| crystal | symmetry | theory | B0 [GPa] | observed |
|---|---|---|---|---|
| VO2 | Pca21 | r2SCAN+U | 234 | VO2 (monoclinic M1, P21/c): bulk modulus 194 GPa (single crystal, 300 K, single-crystal XRD equation of state) |
| Mo2Nb2Ba3O12 | R-3m, rhombohedral | GGA-PBEsol | 197 | - |
| Cu3PdP4O14 | P-1, triclinic | r2SCAN+rVV10 | 65 | - |
| NaSbO3 | Cmcm | r²SCAN | 100 | - |
| LaAl2 (lanthanum dialuminide) | I4_1/amd, tetragonal | r²SCAN | 66 | LaAl2 (Fd-3m): bulk modulus 69 GPa |
| 4H-AlN | P63mc | r²SCAN | 211 | AlN (wurtzite, P63mc): bulk modulus 211 GPa |
| MoNBr2 | Ama2, orthorhombic | r2SCAN+U+rVV10 | 30 | - |
| Fe2Ge | Pbcm, orthorhombic | r²SCAN | 132 | - |
| WMo | Cmmm | r²SCAN | 297 | - |
| AlTcC2 | P6_3/mmc, hexagonal | r²SCAN | 299 | - |
| PdLiNaSe2 | Cmc2_1, orthorhombic | r2SCAN+rVV10 | 41 | - |
| Fe4MnN5 | I4/m, tetragonal | r²SCAN | 173 | - |